First-principles data

Within HSE06, tetragonal Cs2ZrClBr5 (space group No. 107) is found to have a calculated band gap of 3.9 eV.
hexagonal zinc telluride (space group No. 194) (at 4 GPa) was studied in PBEsol, where its volume equals 26 Å³ per atom. In the lab, ZnTe (F-43m) at ambient pressure shows a volume of 28.22 Å³/atom (diffraction).
Within PBEsol, monoclinic Ni3AgSn2Sb (space group No. 8) (at 12 GPa) is found to have a density of states within about 0.2 eV of the Fermi level of 0.410 states/eV per atom.
orthorhombic CFC-13 (space group No. 36) (at 4 GPa) was studied in rVV10, where its calculated smallest direct gap equals 6.301 eV.